DFT results

At the SevenNet-0 (machine-learned potential) level, Al2InGaO6 (P-6m2) (remark: without LO-TO splitting) shows a highest optical phonon frequency at Γ of 813 cm^-1.

According to PBE, cubic sodium lanthanum titanate (NaLaTi2O6) (Fm-3m, cubic) (remark: without LO-TO splitting) has a highest optical phonon frequency at Γ of 838 cm^-1.

At the Stillinger-Weber (force field) level, monoclinic Hg4SSe3 (Cm, monoclinic) (remark: without LO-TO splitting) shows a highest optical phonon frequency at Γ of 331 cm^-1.

At the LDA level, orthorhombic K2PtSeS (Pmmm, orthorhombic) ((001) in-plane biaxial strain of -2.4%, no out-of-plane cell relaxation) (remark: without LO-TO splitting) shows a highest optical phonon frequency at Γ of 360 cm^-1.

At the PBE level, trigonal B5AlN6 (P31m, trigonal) (remark: without LO-TO splitting) shows a highest optical phonon frequency at Γ of 1041 cm^-1.

When InP (F-43m) is measured, the highest zone-centre phonon is 305 cm⁻¹ (zinc blende, single crystal, 300 K, Raman scattering). According to PBE, zinc-blende InP (F-43m) (remark: without LO-TO splitting) has a highest optical phonon frequency at Γ of 283 cm^-1.

According to PBEsol, orthorhombic Ge3SiO8 (Cmmm, orthorhombic) (+2% isotropic strain within the (001) plane) (remark: without LO-TO splitting) has a highest optical phonon frequency at Γ of 809 cm^-1.

At the SevenNet-0 (machine-learned potential) level, orthorhombic Li2ZnGe (Cmcm, orthorhombic) (remark: without LO-TO splitting) shows a highest optical phonon frequency at Γ of 341 cm^-1.

At the SevenNet-0 (machine-learned potential) level, tetragonal TiPdZn2 (P4/mmm, tetragonal) (remark: doubtful: it relaxed to a cell whose proportions differ from the given one's by over 8%; without LO-TO splitting) shows a highest optical phonon frequency at Γ of 186 cm^-1.

In experiments on GaAs (P63mc), the highest zone-centre phonon is 267 cm⁻¹ (nanostructure, Raman scattering at room temperature). According to PBEsol, hexagonal gallium arsenide (GaAs) (P6_3mc, hexagonal) (same cell size and shape as GaP) (remark: without LO-TO splitting) has a highest optical phonon frequency at Γ of 303 cm^-1.

At the PBEsol level, trigonal CdZnTe2 (P3m1, trigonal) (remark: without LO-TO splitting) shows a highest optical phonon frequency at Γ of 176 cm^-1.

At the PBEsol level, Cd3ZnS4 (P-43m) (+0.5% biaxial strain in the (001) plane) (remark: without LO-TO splitting) shows a highest optical phonon frequency at Γ of 296 cm^-1.

At the PBEsol level, trigonal InGaAs2 (P3m1, trigonal) ((0001) in-plane biaxial strain of +1.6%, no out-of-plane cell relaxation) (remark: without LO-TO splitting) shows a highest optical phonon frequency at Γ of 240 cm^-1.

Measurements on unstrained Te (P3221) find a highest zone-centre phonon of 141 cm⁻¹ (Raman at room temperature). At the r2SCAN+D4 level, trigonal tellurium (-1% isotropic strain within the (0001) plane) (remark: without LO-TO splitting) shows a highest optical phonon frequency at Γ of 137 cm^-1.

In experiments on Se (P3221), the highest zone-centre phonon is 237 cm⁻¹ (trigonal, A1 mode, Raman scattering). According to r2SCAN, trigonal selenium (P3_221, trigonal) (remark: without LO-TO splitting) has a highest optical phonon frequency at Γ of 245 cm^-1.

According to PBEsol, trigonal InGaN2 (P3m1, trigonal) (uniaxial strain ∥ [1-100]: +0.75%) (remark: without LO-TO splitting) has a highest optical phonon frequency at Γ of 643 cm^-1.